Computed values

With HSE06+D3, we obtain for IrSbTe (P2<sub>1</sub>3) an atomic volume of 21.1 Å³/atom. With r2SCAN, we obtain for Ba<sub>3</sub>O<sub>6</sub>Sn<sub>2</sub>Sr (P-3m1) an atomic volume of 20.1 Å³/atom. Calculations on Li2Si2O5 (Ccc2) with r²SCAN+rVV10 yield an atomic volume of 11.2 Å³/atom. In the lab, Li2Si2O5 (Ccc2) shows a volume of 11.23 Å³/atom (293 K, diffraction). Calculations on cubic spinel Zn2GeO4 (Fd-3m) with r2SCAN yield an atomic volume of 10.3 Å³/atom. As measured, Zn2GeO4 (R-3) has a volume of 13.41 Å³/atom (diffraction). Calculations on AsSb<sub>2</sub>Se<sub>2</sub> (C2/m) with r2SCAN yield an atomic volume of 27.7 Å³/atom. With r²SCAN+rVV10, we obtain for rhombohedral Bi<sub>2</sub>Te<sub>3</sub> (R-3m) an atomic volume of 35.2 Å³/atom. As measured, Bi2Te3 (R-3m) has a volume of 33.87 Å³/atom (diffraction). With r2SCAN, we obtain for Bi<sub>2</sub>Li<sub>8</sub>Te (I4/mmm) an atomic volume of 20.0 Å³/atom. With r2SCAN, we obtain for La<sub>2</sub>MnSb<sub>4</sub> (P-4m2) an atomic volume of 29.6 Å³/atom. With r2SCAN, we obtain for K4Na2TeO6 (P21/c) an atomic volume of 15.3 Å³/atom. As measured, K4Na2TeO6 (P21/c) has a volume of 15.38 Å³/atom (diffraction). With r2SCAN, we obtain for Pt9Cu3B5 (P-62m) an atomic volume of 12.3 Å³/atom. With r2SCAN, we obtain for hexagonal BaO<sub>3</sub>Tc (no spin) an atomic volume of 13.3 Å³/atom. With r2SCAN, we obtain for Ga<sub>3</sub>K<sub>2</sub> (I4/mmm) an atomic volume of 27.3 Å³/atom.